DFT results

According to r2SCAN, RuRh6Pt5 in Immm, no. 71 has a mean Bader basin volume (Ru) of 13.2 Å³, a mean Bader basin volume (Rh) of 13.5 Å³ and a mean Bader basin volume (Pt) of 15.6 Å³.
At the r2SCAN level, HfTi3Sb2As2 in P3m1, no. 156 shows an interband ε2 (3 eV) of 17 and an interband ε2 (5 eV) of 8.7.
According to r2SCAN, Mg2Zn2Al in P4/mbm, no. 127 has a reflectance (450 nm) of 77 %, a reflectance (550 nm) of 73 %, a reflectance (633 nm) of 79 % and a reflectance (650 nm) of 83 %.
At the r²SCAN+rVV10 level, defect chalcopyrite mercury selenogallate shows a shear modulus of 21.5 GPa, a Young's modulus of 54.9 GPa, a Poisson ratio of 0.28, a density of 6.10 g/cm³, a hydrostatic bulk modulus of 41.1 GPa and a universal anisotropy index of 1.1. Experiment gives it a density of 6.18 g/cm³ (defect chalcopyrite) and a bulk modulus of 39 GPa (powder, high-pressure XRD to 13.2 GPa in methanol-ethanol).
According to r2SCAN, Ba3Sn11 in Immm, no. 71 has a nearest neighbours (Sn–Sn) of 3.00 Å and a nearest neighbours (Ba–Sn) of 3.67 Å.
According to r2SCAN, Ta2NbMn in P4/mmm, no. 123 has a colour CIELAB (L*) of 79, a colour CIELAB (a*) of 0.00, a colour CIELAB (b*) of 0.00 and a colour CIELAB (C*) of 0.00.
According to r²SCAN+rVV10, Tl2SrI8 in C2/m, no. 12 has an energy above hull of 93 meV/atom, a cohesive energy of 2.38 eV/atom, a density of 4.81 g/cm³ and a formation energy with spin-orbit coupling of -0.709 eV/atom.
At the r2SCAN level, Yb4Ni10Ga21 in C2/m shows a states at the Fermi level per eV per atom of its element (Yb 5d) of 0.35, a states at the Fermi level per eV per atom of its element (Yb 4f) of 1.29, a states at the Fermi level per eV per atom of its element (Ni 3d) of 0.37, a states at the Fermi level per eV per atom of its element (Ga 4s) of 0.040 and a states at the Fermi level per eV per atom of its element (Ga 4p) of 0.21.